DFT results

Al1 In1 Li2 S3 Se1 (space group P1), +1.6% biaxial strain in the (001) plane
functional: PET-MAD-S 1.6 (machine-learned potential)
mean atomic volume: 22 Å³ per atom

F2 H4 P2 Sn1 (space group C2/m), -3% biaxial strain in the (001) plane
functional: DFT-LDA
mean atomic volume: 13 Å³ per atom

Al3 Cu1 (space group P2_1/m)
functional: OFR2
mean atomic volume: 15 Å³ per atom

B3N2As (space group I-4m2), -1.2% uniaxial strain along [001]
functional: DFT (PBEsol)
mean atomic volume: 8 Å³ per atom

Si3Ge5 (space group P-43m)
functional: r2SCAN meta-GGA
mean atomic volume: 22 Å³ per atom

Ag1 Cd1 Zn1 (space group P-6m2)
functional: r2SCAN meta-GGA
mean atomic volume: 17 Å³ per atom

Fr1 I4 K3 (space group Cmmm)
functional: HSE06 hybrid DFT
mean atomic volume: 50 Å³ per atom

B4 Sc1 Ta1 (space group Immm)
functional: r²SCAN+SOC
mean atomic volume: 9 Å³ per atom

Hf2AlN3 (space group Immm)
functional: HSE06 hybrid DFT
mean atomic volume: 11 Å³ per atom

Al1 Rh1 Ti1 (space group P6_3/mmc)
functional: r²SCAN+rVV10
mean atomic volume: 15 Å³ per atom

MnZnSi (space group I4/mmm)
functional: r2SCAN meta-GGA
mean atomic volume: 13 Å³ per atom

tetragonal CaWO4, +3% uniaxial strain along [001]
functional: OFR2
mean atomic volume: 13 Å³ per atom
experiment: unstrained CaWO4 (I41/a): volume 13.02 Å³/atom (298 K, diffraction)

Ge1 Ni2 Y1 (space group R-3m)
functional: TPSS
mean atomic volume: 16 Å³ per atom

Sr2AlBiO6 (space group I4/m)
functional: DFT (PBEsol)
mean atomic volume: 12 Å³ per atom

Ruddlesden-Popper Ba2PbO4 (space group I4/mmm)
functional: r2SCAN meta-GGA
mean atomic volume: 18 Å³ per atom
experiment: volume 17.53 Å³/atom (diffraction)

Mg1 Pb1 Se4 Sn1 Zn1 (space group P2/m)
functional: SevenNet-l3i5 (machine-learned potential)
mean atomic volume: 24 Å³ per atom